{"formula": "B2S3", "sg": "Cmc2_1", "experiment": "B2S3 (P21/c): volume 20.04 Å³/atom (diffraction)", "xc": "SevenNet-0 (machine-learned potential)", "cell volume per atom [Å^3/atom]": 15.4}
{"formula": "L10 FePt", "sg": "P4/mmm", "case": "+3% uniaxial strain along [100]", "xc": "r2SCAN+SOC", "calculated VBM–CBM gap [eV]": 0.00}
{"formula": "CuCdPbMgTe4", "sg": "P2/m", "xc": "DFT-r2SCAN", "lowest zone-center optical phonon frequency (negative if imaginary) [1/cm]": -78.82}
{"formula": "Li3Hf2ZrSe6", "sg": "P-31m", "xc": "DFT-PBEsol", "cell volume per atom [Å^3/atom]": 19.2}
{"formula": "AlScN2", "sg": "P2/m", "xc": "DFT-PBEsol", "E_form [eV atom⁻¹]": -1.64}
{"formula": "InAl2N3", "sg": "P3m1", "case": "+2% uniaxial strain along [0001]", "xc": "DFT-r2SCAN", "cell parameter a [Å]": 3.215, "c-axis lattice parameter [Å]": 8.185, "crystallographic density D_x [g cm⁻³]": 4.779, "average nearest-neighbor distance [Å]": 1.933, "shortest N–neighbor distance in the first coordination shell [Å]": 1.872, "distance from nitrogen to the furthest atom in its first coordination sphere [Å]": 2.208}
{"formula": "GeHfO4", "sg": "Cmmm", "xc": "DFT-r2SCAN", "lowest zone-center optical phonon frequency (negative if imaginary) [1/cm]": 138.2}
{"formula": "ZnAu2Sc2In3", "sg": "P-4m2", "xc": "SevenNet-l3i5 (machine-learned potential)", "E_form [eV atom⁻¹]": -0.42}